First-principles data

hybrid DFT (HSE06) gives MgGeO$_{3}$ (R32) (at the lattice parameters of MgSiO$_{3}$) a theoretical smallest direct gap of 6.179 eV. In experiments on unstrained MgGeO3 (Pbca), the optical gap is 5.68 eV (polycrystal, 295 K, diffuse reflectance). r2SCAN0 gives Al$_{6}$P$_{3}$AsSb$_{2}$ (P3m1) (at the lattice parameters of Ga$_{6}$P$_{3}$AsSb$_{2}$) a theoretical smallest direct gap of 2.266 eV. hybrid DFT (HSE06) predicts that Cd$_{3}$Se$_{2}$Te (P3m1) has a theoretical smallest direct gap of 0.959 eV. sX-LDA predicts that orthorhombic Bi$_{2}$S$_{3}$ (-0.75% biaxial strain parallel to (100)) has a theoretical smallest direct gap of 1.681 eV. Experimentally, Bi2S3 (Pnma) has a smallest direct gap of 1.7 eV (electrodeposited film). DD-PBE0 predicts that yttrium scandium indium nitride (YScIn$_{2}$N$_{4}$) (C2/m) (-2.4% biaxial strain parallel to (001)) has a theoretical smallest direct gap of 2.910 eV. GW (G₀W₀@r2SCAN) gives barium hafnium oxide (Ba$_{3}$Hf$_{2}$O$_{7}$) (I4/mmm) (+1.5% biaxial strain parallel to (100), zero out-of-plane strain) a theoretical smallest direct gap of 5.163 eV. QSGW gives Li2ZrF6 (P-31m) a theoretical smallest direct gap of 13.20 eV. DD-PBE0 gives Al$_{5}$In$_{2}$P$_{4}$As$_{3}$ (R3m) a theoretical smallest direct gap of 1.811 eV.